Simulation summary

| Crystal | Symmetry | Case | Theory | Theoretical band gap [eV] | experimental value |
|---|---|---|---|---|---|
| orthorhombic NiMo | Pmma, #51 | [001]–[100] shear strain: +2.25% | HSE06 | 0.00 | - |
| monoclinic WScMgCaO6 | Cm, #8 | - | GGA-PBEsol | 0.00 | - |
| WAg2Ni | Pmmm | - | LDA | 0.00 | - |
| Ba3MgTa2O9 | P-3m1 | - | r2SCANh | 4.75 | - |
| rhombohedral Zn3Cd2SSe4 | R3m, #160 | ε_biax = -4.5% in the (11-20) plane | LDA | 0.55 | - |
| orthorhombic GaTaHf | Fmmm, #69 | - | HSE06 | 0.00 | - |
| famatinite-type In3GaAs4 | I-42m | - | HSE06 | 0.52 | In3GaAs4 (alloy, F-43m): band gap = 0.57 eV (13 K, photoluminescence) |
| tetragonal SnGe2Si5 | P-42m, #111 | +2% axial strain along [001] at fixed cross-section | r2SCAN0 | 1.47 | - |
| trigonal Zn3HgSe2Te2 | P3m1, #156 | +3% [11-20] uniaxial strain | HSE06 | 0.49 | - |
| chalcopyrite SnMgP2 | - | - | HSE06 | 2.13 | - |
| Pt3CuAl2 | P4/mmm | - | HSEsol+SOC | 0.00 | - |
| orthorhombic Ba3BrCl5 | Amm2, #38 | - | r2SCAN+D3(BJ)-ATM | 4.90 | - |
| RuCuGa | P4/nmm | - | LDA | 0.00 | - |
| tetragonal CoRuZrSc | P4mm, #99 | +2.4% equibiaxial strain in (100), other strain components zero | GGA-PBEsol | 0.00 | - |
| monoclinic AlGa3Sb3As | Cm, #8 | - | PBEsol+D3 | 0.30 | - |
| triclinic In2AgCuS2Se2 | P1, #1 | - | r²SCAN | 0.31 | - |
| orthorhombic AlMo | Pmma, #51 | cell parameters taken from MoPt | HSE06 | 0.00 | - |
| monoclinic BaGa2O4 (barium gallate) | P2_1, #4 | cell parameters taken from SrGa2O4 | DD-r2SCANH | 6.66 | - |
| orthorhombic AlInB2P4 | Pmm2, #25 | - | HSE06 | 1.08 | - |
| rhombohedral Hg3CdMgS5 | R3m, #160 | - | HSE06 | 1.13 | - |
| monoclinic SnHfZn2O6 | P2_1/c, #14 | - | B3LYP | 4.61 | - |
| tetragonal CuTi2Ge | P4/mmm, #123 | ε_biax = +0.5% in the (001) plane | r²SCAN | 0.00 | - |
| monoclinic AgNiPt8 | P2/m, #10 | - | HSE06 | 0.00 | - |
| trigonal Ga4PSb3 | P3m1, #156 | cell parameters taken from In4PSb3 | HSE06 | 0.00 | - |
| cubic InIrHfMg | F-43m, #216 | - | HSE06 | 1.17 | - |
| K2TlAsBr6 | R3 | on the lattice of K2TlAsCl6 | LDA | 1.24 | - |
| monoclinic SnGeSTe | Cm, #8 | - | HSE06 | 0.53 | - |
| tetragonal Na4Cs4PoTe3 | I4mm, #107 | - | revM11 | 6.19 | - |
| orthorhombic AlAgNi2 | Fmmm, #69 | - | HSE06 | 0.00 | - |
| rhombohedral CdFeBa2 | R3m, #160 | - | LDA | 0.00 | - |
| cubic BiNa2IO6 | Fm-3m, #225 | - | LDA | 0.40 | - |
| tetragonal ZnAuAl2Ba | I4mm, #107 | - | MS-B86bl | 0.00 | - |